DFT results

| formula | space group | theory | result | observed |
|---|---|---|---|---|
| KI | P6<sub>3</sub>/mmc, No. 194 | HSE06 | theoretical minimum direct band gap 4.78 eV | KI (B1 (NaCl-type), Fm-3m): band gap 6.2 eV |
| PdK<sub>4</sub>Se<sub>5</sub> | Pmma, No. 51 | HSE06 | theoretical minimum direct band gap 1.83 eV | - |
| Cu<sub>4</sub>SiAs<sub>3</sub>P<sub>5</sub> | P-1, No. 2 | HSE06 | theoretical minimum direct band gap 1.94 eV; energy above the convex hull of competing phases 21 meV atom⁻¹ | - |
| AcThTaO6 | Cmc21 | HSE06 | theoretical minimum direct band gap 4.58 eV | - |
| NiN<sub>2</sub>H<sub>6</sub>I<sub>2</sub> | Cm, No. 8 | r2SCAN+rVV10 | theoretical minimum direct band gap 1.51 eV | - |
| PdFe<sub>2</sub>CaO<sub>6</sub> | C2/c, No. 15 | r2SCAN | theoretical minimum direct band gap 1.18 eV | - |
| AlGeSe | R-3m, No. 166 | HSE06 | theoretical minimum direct band gap 1.45 eV | - |
| CrNaTe<sub>2</sub> | R-3m, No. 166 | HSE06 | theoretical minimum direct band gap 1.48 eV | - |
| GaCu<sub>3</sub>Tl<sub>2</sub>Se<sub>4</sub> | P4<sub>2</sub>/mcm, No. 132 | HSE06 | theoretical minimum direct band gap 0.93 eV | - |
| ZnTl<sub>2</sub>Cl<sub>4</sub> | I-42m, No. 121 | r2SCAN | theoretical minimum direct band gap 2.57 eV | - |
| HfTlLiSe<sub>3</sub> | Cmcm, No. 63 | HSE06 | theoretical minimum direct band gap 1.98 eV | - |
| MgBe4TeSe4 | P21 | HSEsol | theoretical minimum direct band gap 3.99 eV; theoretical SOC-corrected band gap 3.53 eV; energy above the convex hull of competing phases 61 meV atom⁻¹ | - |
| RbAuI2 | Pa-3 | HSE06 | theoretical minimum direct band gap 4.34 eV | - |
| Zn2Cr3O8 | R-3m | r2SCAN+U | theoretical minimum direct band gap 0.27 eV | - |
| PtRb<sub>2</sub>C<sub>2</sub> | P-3m1, No. 164 | HSE06 | theoretical minimum direct band gap 1.81 eV | - |
| ZnLiPS<sub>4</sub> | I4<sub>1</sub>, No. 80 | HSE06 | theoretical minimum direct band gap 3.04 eV | - |
| RbLiZrF6 | Cmcm | HSE06 | theoretical minimum direct band gap 8.96 eV | - |
| BaSr2Al2HfO8 | P-3 | HSE06 | theoretical minimum direct band gap 5.46 eV; mass density 5.64 g/cc; energy above the convex hull of competing phases 48 meV atom⁻¹ | - |
| Li11Ni2N5 | P1 | r2SCAN | theoretical minimum direct band gap 1.30 eV | - |
| GeAs | C2/m | HSE06 | theoretical minimum direct band gap 1.26 eV | band gap 0.8 eV (monoclinic layered, single crystal, 77 K, scanning tunnelling spectroscopy) |
| BeMgTe<sub>2</sub> | Pna2<sub>1</sub>, No. 33 | HSE06 | theoretical minimum direct band gap 3.26 eV | - |
| AgSc2S3Cl | P3m1 | HSE06 | theoretical minimum direct band gap 1.09 eV | - |
| LiAlTe2 | P-4m2 | HSEsol | theoretical minimum direct band gap 2.38 eV; mass density 4.15 g/cc | - |
| AgSrTeCl | P4/nmm, No. 129 | HSE06 | theoretical minimum direct band gap 2.38 eV | - |